DFT results

tetragonal MnTe (I-4m2) by GGA-PBE => maximum local spin moment 4.011 Bohr magnetons; vs experiment: MnTe (NiAs type, P63/mmc): ordered moment = 5 μB (for Mn)
rutile (TiO2) by SevenNet-0 (machine-learned potential) => atomic volume 10.7 A^3/atom; vs experiment: volume = 10.38 Å³/atom (diffraction)